First-principles data

[PBE] ordered Hf0.25Zr0.25Ti0.5O2 (C222): formation energy per atom = -3.27 eV/atom
[MACE-MPA-0 (machine-learned potential)] Al4AuCu (I422), +1% uniaxial deformation along [001]: atomic volume = 16.4 Å³/atom
[PET-OMat-S (machine-learned potential)] C6NbSi5 (P3m1), biaxially strained by +0.8% in the (0001) plane: atomic volume = 11.3 Å³/atom
[PBE] rutile stannic oxide: atomic volume = 12.6 Å³/atom [experiment: volume 11.91 Å³/atom (diffraction)]
[PBE] ordered CdSe0.5S0.5 (P-4m2), biaxially strained by +0.75% in the (001) plane: atomic volume = 27.8 Å³/atom
[PBEsol] wurtzite CdO (P63mc), +1% biaxial strain in the (11-20) plane: strain-induced change in total energy = 0.678 meV atom⁻¹, average in-plane stress (tensile positive) = 0.759 GPa
[r2SCAN+D3(BJ)] Pt5SSe6Te3 (P3m1), +0.5% biaxial strain in the (0001) plane: length of lattice vector a = 3.827 angstrom, volumetric mass density = 9.492 g cm⁻³, mean NN distance = 2.560 angstrom, minimum first-shell distance around Pt = 2.474 angstrom, longest Pt–neighbour distance in the first coordination sphere = 2.656 angstrom
[PBE] AlCTaTi (P63mc) (remark: doubtful): configurational energy relative to the ordered P-3m1 structure containing 0% unlike pairs = -32.11 meV atom⁻¹
[EAM (force field)] Al6Co2Ni (P4/mmm), P = 4 GPa: atomic volume = 16.3 Å³/atom
[PBEsol] CGeSi4 (Imm2): formation energy per atom = 0.25 eV/atom
[LDA] Cd3In2O8Si (Cm): volumetric mass density = 6.769 g cm⁻³, mean NN distance = 2.003 angstrom, length of lattice vector a = 17.86 angstrom, b-axis lattice constant = 3.168 angstrom, c = 6.343 angstrom, conventional unit-cell parameter β = 98.70 deg
[PBE] InN3Sc2 (I4/mmm): compression modulus = 183 GPa
[LDA] As3In6PSb2 (Pmm2): atomic volume = 29.0 Å³/atom
[HSE06@PBE] K5AuAs2 (P63/mmc), -0.8% biaxial strain in the (10-10) plane: calculated band-gap energy = 1.06 eV
[PBEsol] anti-CdCl2-type Cs2O (R-3m), -0.75% biaxial strain in the (0001) plane: mh* (harmonic average over directions) = 2.268 m_e, strain-induced change in total energy = 0.440 meV atom⁻¹, average in-plane stress (tensile positive) = -0.220 GPa
[PBE] hexagonal CsMgCl3 (P63/mmc), -1.2% biaxial strain in the (0001) plane (remark: without LO-TO splitting): top zone-centre optical mode = 362 cm-1
[rigid-ion Morse (force field)] high quartz (silicon dioxide), biaxially strained by -1.2% in the (10-10) plane: strain-induced change in total energy = 2.689 meV atom⁻¹, average in-plane stress (tensile positive) = -2.605 GPa
[MACE-MPA-0+D3(BJ) (machine-learned potential)] Cs2HgO6S2 (R-3m): elastic stiffness coefficient c44 = 7.93 GPa, Poisson's ratio νH in the Hill approximation = 0.409, longitudinal wave speed cL in a polycrystal = 3.040 km s⁻¹, isotropic aggregate VS = 1.195 km s⁻¹, Debye temperature (elastic) = 151.9 K
[LDA] AsI3 (arsenic(III) iodide) (R-3), P = 2 GPa: CBM effective mass = 0.32 m_e
[r²SCAN] TaMoC2 (P4/mmm): compression modulus = 341 GPa
[r²SCAN] cubic perovskite silver tantalate, biaxially strained by -2% in the (001) plane (remark: doubtful): mh* (harmonic average over directions) = 0.901 m_e
[MACE-MPA-0 (machine-learned potential)] KCaSnNbO6 (F-43m): atomic volume = 13.4 Å³/atom
[WC] rock-salt InN (Fm-3m): atomic volume = 12.5 Å³/atom [experiment: InN (P63mc): volume 15.39 Å³/atom (diffraction)]
[PBEsol] ordered Ga0.6Al0.4As0.2Sb0.8 (Cm), biaxially strained by -2% in the (001) plane: strain-induced change in total energy = 7.309 meV atom⁻¹, average in-plane stress (tensile positive) = -2.112 GPa